Task: estimate the PET-OMAD-S (machine-learned potential) result for monoclinic InB₂N₂P (Cm, No. 8).
Answer: volume 15.0 Å³/atom

Q: What does SevenNet-l3i5 (machine-learned potential) give for FeIrCdPb (P4mm)?
A: The volume is 17.9 Å³/atom.

Q: What does PBEsol give for BiSb (R3m) (+4.5% uniaxial strain along [0001])?
A: The volume is 34.6 Å³/atom.

Task: estimate the PBE result for tetragonal TiCs₃F₇ (P4/mbm, No. 127) (+2.4% (001) biaxial strain).
Answer: volume 22.3 Å³/atom
Experiment gives unstrained TiCs3F7 (P4/mbm) a volume of 20.60 Å³/atom (diffraction).

Task: estimate the GFN1-xTB (tight binding) result for tetragonal Ge₂Si (I4̄m2, No. 119) (+2% (110) biaxial strain).
Answer: volume 24.0 Å³/atom

Q: What does PET-OMat-S (machine-learned potential) give for orthorhombic Mo₂WNb (Cmm2, No. 35)?
A: The volume is 16.4 Å³/atom.

Task: estimate the CHGNet 0.3.0 (machine-learned potential) result for rhombohedral ZnCdSe₂ (R3m, No. 160).
Answer: volume 26.6 Å³/atom

Q: What does PBEsol give for orthorhombic BiAgZn₂O₄ (Pmc2₁, No. 26) (+1.5% (001) biaxial strain)?
A: The volume is 13.8 Å³/atom.

Task: estimate the r2SCAN+SOC result for KCdSb (P4/nmm) (+0.75% uniaxial strain along [110]).
Answer: volume 32.3 Å³/atom

Task: estimate the PET-MAD-S 1.6 (machine-learned potential) result for thortveitite (Sc2Si2O7) (C2/m) (+2% biaxial strain in the (001) plane).
Answer: volume 11.7 Å³/atom
Measurements on unstrained Sc2Si2O7 (C2/m) find a volume of 11.47 Å³/atom (diffraction).

Q: What does PBE give for face-centered cubic niobium metal?
A: The volume is 18.7 Å³/atom.
Experiment gives Nb (Im-3m) a volume of 18.56 Å³/atom (diffraction).

Task: estimate the r2SCAN result for orthorhombic Nb₇TaN₈ (Pmm2, No. 25) ([010] axis strained uniaxially by +3%).
Answer: volume 10.9 Å³/atom

Task: estimate the PET-OMat-S (machine-learned potential) result for rhombohedral Fe₃InO₆ (R3, No. 146).
Answer: volume 11.2 Å³/atom

Task: estimate the PBE result for monoclinic Zr₂HfO₆ (C2, No. 5).
Answer: volume 25.4 Å³/atom

Q: What does PBEsol give for AlB2-type TaB2 (P6/mmm) (+0.75% biaxial strain in the (0001) plane)?
A: The volume is 9.1 Å³/atom.
In experiments on unstrained TaB2 (P6/mmm), the volume is 8.81 Å³/atom (diffraction).

Task: estimate the MACE-MPA-0 (machine-learned potential) result for tetragonal Co₈Ta₃Ti (P4̄m2, No. 115).
Answer: volume 12.7 Å³/atom

Q: What does revPBE give for cubic SiSn (F4̄3m, No. 216) ([111] axis strained uniaxially by +1%)?
A: The volume is 28.7 Å³/atom.

Q: What does PBEsol give for orthorhombic AlGaSc₂N₄ (Imm2, No. 44) ([010] axis strained uniaxially by +0.5%)?
A: The volume is 10.2 Å³/atom.

Task: estimate the PET-OMAD-S+D3(BJ) (machine-learned potential) result for trigonal SnSi₃O₈ (P3, No. 143) (1.5 GPa).
Answer: volume 16.4 Å³/atom

Task: estimate the PBE result for cubic Al₄Mn₄Sr₃ (I4̄3m, No. 217).
Answer: volume 22.5 Å³/atom

Q: What does PET-MAD-S 1.6 (machine-learned potential) give for MgScPtSi (P63mc)?
A: The volume is 17.5 Å³/atom.

Q: What does MACE-MPA-0 (machine-learned potential) give for orthorhombic CuAgCd (Imma, No. 74) (-1% (010) biaxial strain)?
A: The volume is 17.4 Å³/atom.

Task: estimate the LDA result for lithium fluoride (20 GPa).
Answer: volume 6.3 Å³/atom
Experimentally, LiF (Fm-3m) at ambient pressure has a volume of 8.17 Å³/atom (diffraction).

Task: estimate the PBEsol result for tetragonal Li₃Ag₂F₅ (I4/mmm, No. 139) (3 GPa).
Answer: volume 10.0 Å³/atom